First-principles data

Within DFT-PBE, aurostibite (AuSb2) is found to have a cell volume per atom of 26.0 A^3/atom. As measured, it has a volume of 24.60 Å³/atom (diffraction).
GaAl2BN4 (space group I-42m) (+0.8% biaxial strain in the (100) plane) was studied in PET-MAD-S 1.6+D3(BJ) (machine-learned potential), where its cell volume per atom equals 9.3 A^3/atom.
Ag2H (space group P-3m1) was studied in DFT (LDA), where its cell volume per atom equals 11.6 A^3/atom.
Within DFT-r2SCAN, AlB2N2P (space group P3m1) ((0001) in-plane biaxial strain of -3%) is found to have a cell volume per atom of 9.1 A^3/atom.
Within DFT-PBEsol, CaO (at a pressure of 20 GPa) is found to have a cell volume per atom of 11.9 A^3/atom. As measured, CaO (Fm-3m) at ambient pressure has a volume of 13.95 Å³/atom (298 K, diffraction).
Within PET-OMat-S (machine-learned potential), CoTi3 (space group P4/mmm) is found to have a cell volume per atom of 15.0 A^3/atom.
Within MACE-MPA-0 (machine-learned potential), A15 V3Sn is found to have a cell volume per atom of 15.3 A^3/atom. Experimentally, V3Sn (Pm-3n) has a volume of 14.99 Å³/atom (diffraction).
Ge3Si (space group P-4m2) was studied in DFT-r2SCAN, where its cell volume per atom equals 22.0 A^3/atom.
α-Zr (space group P63/mmc) was studied in PW91, where its cell volume per atom equals 23.3 A^3/atom. As measured, Zr (P63/mmc) has a volume of 23.28 Å³/atom (diffraction).
sphalerite (ZnS) (at a pressure of 9 GPa) was studied in Stillinger-Weber (force field), where its cell volume per atom equals 18.5 A^3/atom. Experimentally, ZnS (F-43m) at ambient pressure has a volume of 20.51 Å³/atom (diffraction).
Within DFT-PBEsol, Pt (at a pressure of 10 GPa) is found to have a cell volume per atom of 14.6 A^3/atom. As measured, Pt (Fm-3m) at ambient pressure has a volume of 15.08 Å³/atom (diffraction).
TaNbC2 (space group P4/mmm) was studied in DFT-r2SCAN, where its cell volume per atom equals 11.2 A^3/atom.
Within DFT-PBEsol, Ca2N (space group R-3m) is found to have a cell volume per atom of 23.2 A^3/atom. In the lab, it shows a volume of 24.02 Å³/atom (298 K, diffraction).
Within DFT-PBEsol, rock-salt TiN (space group Fm-3m) is found to have a cell volume per atom of 9.3 A^3/atom. Measurements on it find a volume of 9.51 Å³/atom (diffraction).
Within DFT-r2SCAN, famatinite (Cu3SbS4) is found to have a cell volume per atom of 19.4 A^3/atom. Measurements on Cu3SbS4 (I-42m) find a volume of 19.55 Å³/atom (diffraction).
Within DFT-PBEsol, AuAlGa (space group R-3m) (periodic 2/2 multilayer) is found to have a cell volume per atom of 18.3 A^3/atom.
BeZn3Se4 (space group P-43m) was studied in PET-OMAD-S (machine-learned potential), where its cell volume per atom equals 20.9 A^3/atom.
Within DFT-PBEsol, InAl2P3 (space group P3m1) is found to have a cell volume per atom of 22.0 A^3/atom.
Within DFT-PBE, rock-salt CaS (uniaxial [001] strain of +1.2%) is found to have a cell volume per atom of 23.5 A^3/atom. As measured, unstrained CaS (Fm-3m) has a volume of 23.03 Å³/atom (diffraction).
Within DFT-PBEsol, TaTi2C3 (space group P-3m1) is found to have a cell volume per atom of 10.3 A^3/atom.
alpha-GeTe ((0001) in-plane biaxial strain of +2%) was studied in PW91, where its cell volume per atom equals 28.6 A^3/atom. As measured, unstrained GeTe (Fm-3m) has a volume of 27.16 Å³/atom (diffraction).
Cu was studied in GFN1-xTB (tight binding), where its cell volume per atom equals 14.0 A^3/atom. Experiment gives it a volume of 11.58 Å³/atom (diffraction).
CuAu-type InGaP2 ((001) in-plane biaxial strain of +1.5%) was studied in rev-vdW-DF2, where its cell volume per atom equals 23.5 A^3/atom.
half-Heusler YNiSb (uniaxial [001] strain of +1.5%) was studied in DFT (LDA), where its cell volume per atom equals 20.0 A^3/atom. Measurements on unstrained YNiSb (F-43m) find a volume of 20.96 Å³/atom (diffraction).
GaAl2P3 (space group I-4m2) was studied in PET-MAD-S 1.6 (machine-learned potential), where its cell volume per atom equals 20.4 A^3/atom.
shandite-type Ni3Sn2S2 (space group R-3m) (at 5 GPa) was studied in MACE-MPA-0 (machine-learned potential), where its cell volume per atom equals 15.6 A^3/atom. In experiments on Ni3Sn2S2 (R-3m) at ambient pressure, the volume is 16.25 Å³/atom (diffraction).
Within DFT-PBE, beta1-NiZn (space group P4/mmm) is found to have a cell volume per atom of 12.1 A^3/atom. When it is measured, the volume is 12.19 Å³/atom (diffraction).
Within SCAN, ScNi2In (space group Fm-3m) is found to have a cell volume per atom of 14.8 A^3/atom.
L12 Pt3Ag (space group Pm-3m) was studied in DFT-PBE, where its cell volume per atom equals 15.9 A^3/atom. Measurements on it find a volume of 14.83 Å³/atom (diffraction).
wurtzite BP (space group P6_3mc) (at a pressure of 3 GPa) was studied in PET-OMat-S+D3(BJ) (machine-learned potential), where its cell volume per atom equals 11.2 A^3/atom. In the lab, BP (F-43m) at ambient pressure shows a volume of 11.68 Å³/atom (diffraction).
Within PET-OMAD-S (machine-learned potential), L21 ScNi2Sn is found to have a cell volume per atom of 14.7 A^3/atom. Experimentally, it has a volume of 15.10 Å³/atom (diffraction).
Al2AsP (space group R-3m) was studied in DFT-PBE, where its cell volume per atom equals 17.5 A^3/atom.